* Ruddlesden-Popper Ba2SnO4 (I4/mmm), Ir substituting for Sn, 1 in 5: r²SCAN+D3(BJ) net spin moment of the cell 1 μB, largest spin moment on one atom 0.513 μB
* TaCo2Al5 (I4/mmm), (100) surface, 7.8 Å film: HSE06 (remark: doubtful: it includes the strain energy of another functional's geometry) surface energy 2.4 J/m²
* TaW₂Mo (110) surface (#216), 11.2 Å slab: HISS+SOC density of states within about 0.2 eV of the Fermi level 0.443 states/eV per atom
* Hf₂WPb (#123): PBEsol density of states within about 0.4 eV of the Fermi level 0.510 states/eV per atom
* GeHfO3 (R3m), Zr substituting for Hf, 1 in 9: HSE06 substitution energy 0.1 eV
* AlNbO₄ (aluminum niobate) (#15), (010) surface plane, 5.0 Å slab: r²SCAN+rVV10 surface energy 1.9 J/m²
* BiNbO₄ (bismuth niobate) (#15): LDA (remark: doubtful: it includes the strain energy of another functional's geometry) energy of formation -2.4 eV per atom
* Pd₂AgGa (110) surface (#123), 4.1 Å slab: r²SCAN calculated band gap 0.0 eV
* AlZrTaO₆ (#102): PBEsol bulk modulus 220 GPa
* InGa₃Te₂Se₂ (#156), neutral indium antisite on the selenium site (InSe) (site 3 of 4), 48-atom simulation cell: r²SCAN+D3(BJ) net spin moment of the cell 1 μB, largest spin moment on one atom 0.123 μB
* Cs4MgP2 (R-3m): HSE06 shear modulus (Hill average) 5.27 GPa, Young's modulus (Hill average) 13.86 GPa, elastic constant C11 20.96 GPa, elastic constant C12 8.45 GPa, elastic constant C13 6.10 GPa, elastic constant C33 29.83 GPa
* TiTaSi (100) surface (#129), 10.7 Å slab: HSE06 calculated band gap 0.0 eV
* Ag₃PSe₄ (#31), aluminum substituting for silver (AlAg) (site 2 of 2), 1 of 12 replaced: r²SCAN lattice constant a 7.983 Å, lattice constant b 7.539 Å, lattice constant c 6.541 Å, mean distance from the doped site to its 6 nearest neighbours 2.846 Å, change in volume per atom 0.781 %
* Ru2CoCuAl2 (P4/mmm): HSE06 density of states within about 0.2 eV of the Fermi level 0.666 states/eV per atom
* KRhTe₂ (#166), platinum substituting for rhodium (PtRh), 1 of 7 replaced: r²SCAN+rVV10 substitution energy 0.8 eV
* SrScCuTe₃ (010) surface (#11), 4.2 Å slab: HSEsol (remark: doubtful: it includes the strain energy of another functional's geometry) surface energy 0.4 J/m²
* TiAlCl₆ (#148): MACE-MPA-0 (machine-learned potential) shear modulus (Hill average) 25.25 GPa, Young's modulus (Hill average) 58.93 GPa, elastic constant C11 53.88 GPa, elastic constant C12 3.67 GPa, elastic constant C13 21.34 GPa, elastic constant C33 78.83 GPa
* ScOsGe (#189), arsenic substituting for germanium (AsGe) (next to 6 Os and 3 Sc), 1 of 9 replaced: HSE06 density of states within about 0.4 eV of the Fermi level 0.210 states/eV per atom
* ZrSeTe (#186): optB86b-vdW density of states within about 0.2 eV of the Fermi level 0.240 states/eV per atom
* Mg₂Ru₂P (100) surface (#127), 12.0 Å slab: PET-OMAD-S (machine-learned potential) surface energy 2.1 J/m²
* Mg₄YPt₂ (#136), silver substituting for magnesium (AgMg), 1 of 32 replaced: r²SCAN substitution energy 0.3 eV
* Mn₂Fe₄Ni (0001) surface (#166), 13.9 Å slab: PBEsol mean distance to the nearest neighbour 2.381 Å, distance between the film's outermost nuclei 12.00 Å, shortest distance between two atoms 2.352 Å
* Bi₄Si₃O₁₂ (bismuth orthosilicate) (#220), selenium substituting for silicon (SeSi), 1 of 6 replaced: PBEsol calculated widest gap near the Fermi level 2.779 eV, calculated gap between filled and empty levels 2.779 eV [experiment: undoped Bi4Si3O12 (I-43d): optical gap = 4.35 eV (single crystal, transmission cut-off wavelength)]
* FeSi (Pm-3m), Mo substituting for Fe, 1 in 16: r²SCAN substitution energy 1.3 eV